compound  space group  system  method  calculated smallest direct gap [eV]  experimental value
barium metasilicate  Amm2  (001) plane strained biaxially by +2%  DFT-PBE  3.257  -
TiAl2BaO6  R32  -  PBE+U  1.665  -
Sb2SeTe2  -  two-dimensional structure, strained -0.8% along both in-plane axes  HSE06@PBE  1.202  -
ordered MoSe1.5Te0.5  P3m1  4 GPa  rev-vdW-DF2  1.172  MoSe1.5Te0.5 (alloy, P63/mmc): optical gap 1.42 eV (1 layer, photoluminescence peak)
AlGa2P3  P6_3mc  -  DFT-PBEsol  1.546  -
SbP4TaO10  Pc  (010) plane strained biaxially by -1.5%, remaining dimensions unchanged  HSE06+D3(BJ)  2.647  -
SnTiBa2O6  P4mm  (001) plane strained biaxially by +1%  vdW-DF-cx  2.618  -
ordered AlAs0.5Sb0.5  P3m1  (0001) plane strained biaxially by -3%  GW (G₀W₀@PBE)  1.049  -
ordered ZnS0.5Te0.5  P-4m2  -  GW (G₀W₀@PBE)  1.566  -
Cd3TeS2  Cmc21  +3.6% uniaxial strain along [100]  HSE06@PBE  1.671  -
In5AlAs6  Cm  +3% uniaxial strain along [100]  HSE06+D3(BJ)  0.524  -
ordered W0.5Mo0.5Se2  -  two-dimensional structure, strained +1% along both in-plane axes  DFT-HSE06  1.850  -